Calculated properties

When orthorhombic cobalt nickel silicide (CoNiSi) in Pnma, #62 is calculated with GGA-PBEsol, the cell parameter a is 4.916 Å, the length of lattice vector b is 3.650 Å, the lattice parameter c is 6.984 Å, the D<sub>calc</sub> is 7.723 g/cm3, the average distance from each atom to its closest neighbor is 2.284 Å and the minimum interatomic distance is 2.278 Å. When it is measured, a = 4.964 Å (powder, Guinier X-ray diffraction, on the paper's own axes).
We ran GGA-PBE on Se substituting for Sb (site 2 of 7) in In2Ga4AlSb7 in R3m (4.76% Se) and found that its cell parameter a is 4.497 Å, its lattice parameter c is 76.38 Å, its average nearest-neighbor distance at the 4-coordinate dopant site is 2.725 Å and its lattice volume change on a per-atom basis is -0.064 %.
When trigonal ordered Sn<sub>0.125</sub>Ge<sub>0.625</sub>Si<sub>0.25</sub> in P3m1, #156 is calculated with r²SCAN, the cell parameter a is 4.036 Å and the lattice parameter c is 13.29 Å.
We ran GGA-PBE on Ge<sub>Al</sub> in zincblende aluminium nitride (1 in 27) and found that its cell parameter a is 4.409 Å, its average nearest-neighbor distance at the 4-coordinate dopant site is 1.903 Å and its lattice volume change on a per-atom basis is 0.219 %.
We ran r²SCAN on Cd<sub>Cu</sub> in stannite Cu<sub>2</sub>HgGeS<sub>4</sub> (25% Cd) and found that its cell parameter a is 5.724 Å, its lattice parameter c is 10.37 Å, its average nearest-neighbor distance at the 4-coordinate dopant site is 2.549 Å and its lattice volume change on a per-atom basis is 6.645 %.
When monoclinic Co1 Ge1 Ni1 Si1 in P2<sub>1</sub>/m, #11 is calculated with GGA-PBEsol, the cell parameter a is 5.191 Å, the length of lattice vector b is 3.238 Å, the lattice parameter c is 5.850 Å, the D<sub>calc</sub> is 7.374 g/cm3, the average distance from each atom to its closest neighbor is 2.279 Å and the cell angle beta (conventional cell) is 90.37 degrees.
When D022 NbGa<sub>3</sub> is calculated with GGA-PBE, the cell parameter a is 3.827 Å, the lattice parameter c is 8.799 Å, the D<sub>calc</sub> is 7.784 g/cm3, the average distance from each atom to its closest neighbor is 2.706 Å and the minimum interatomic distance is 2.706 Å. As measured, it has a = 3.79, c = 8.731 Å (D022).
When orthorhombic ordered AlP<sub>0.5</sub>Sb<sub>0.5</sub> in Pmm2, #25 is calculated with GGA-PBEsol, the cell parameter a is 4.108 Å, the length of lattice vector b is 12.45 Å and the lattice parameter c is 5.750 Å.
We ran GGA-PBE on Cd<sub>Al</sub> (site 1 of 2) in orthorhombic intermetallic Ni<sub>3</sub>Ag<sub>3</sub>Al<sub>2</sub> in Pmm2, #25 (12.5% Cd) and found that its cell parameter a is 4.390 Å, its length of lattice vector b is 5.531 Å, its lattice parameter c is 4.746 Å, its average nearest-neighbor distance at the 12-coordinate dopant site is 2.750 Å and its lattice volume change on a per-atom basis is 1.444 %.
When P<sub>O</sub> in α-aluminum(III) oxide in R-3c, #167 (1 in 24) is calculated with GGA-PBE, the cell parameter a is 4.893 Å, the lattice parameter c is 13.33 Å, the average nearest-neighbor distance at the 4-coordinate dopant site is 2.209 Å and the lattice volume change on a per-atom basis is 5.013 %.
We ran GGA-PBE on Sb<sub>Ge</sub> (4-fold site) in gamma-trigermanium tetranitride in Fd-3m, #227 (1 in 12) and found that its cell parameter a is 8.424 Å, its average nearest-neighbor distance at the 4-coordinate dopant site is 2.078 Å and its lattice volume change on a per-atom basis is 4.113 %.
When monoclinic ordered In<sub>0.5</sub>Ga<sub>0.5</sub>Se in Cm, #8 is calculated with PBE+D3(BJ), the cell parameter a is 16.49 Å, the length of lattice vector b is 3.895 Å, the lattice parameter c is 12.09 Å, the D<sub>calc</sub> is 5.294 g/cm3, the average distance from each atom to its closest neighbor is 2.536 Å and the cell angle beta (conventional cell) is 123.9 degrees.
When Ga substituting for Sn in SnSi3Ge4 in Amm2 (under -2% of biaxial strain in the (001) plane, 1 in 4) is calculated with GGA-PBE, the cell parameter a is 3.979 Å, the length of lattice vector b is 7.976 Å, the lattice parameter c is 11.64 Å, the average nearest-neighbor distance at the 4-coordinate dopant site is 2.439 Å and the lattice volume change on a per-atom basis is -0.622 %.
We ran GGA-PBEsol on Ge3Si3SeN7 in R3 (close pair) and found that its cell parameter a is 9.842 Å, its lattice parameter c is 11.81 Å and its closest separation of the Se atom pair is 3.038 Å.
We ran LDA on N<sub>O</sub> (next to 1 Mg and 3 Zn) in orthorhombic ordered Mg<sub>0.25</sub>Zn<sub>0.75</sub>O in Amm2, #38 (1 in 16) and found that its cell parameter a is 3.243 Å, its length of lattice vector b is 7.693 Å, its lattice parameter c is 7.675 Å, its average nearest-neighbor distance at the 4-coordinate dopant site is 1.940 Å and its lattice volume change on a per-atom basis is 0.083 %.
When HfSiC2 in P3m1 is calculated with r²SCAN, the cell parameter a is 3.303 Å and the lattice parameter c is 16.59 Å.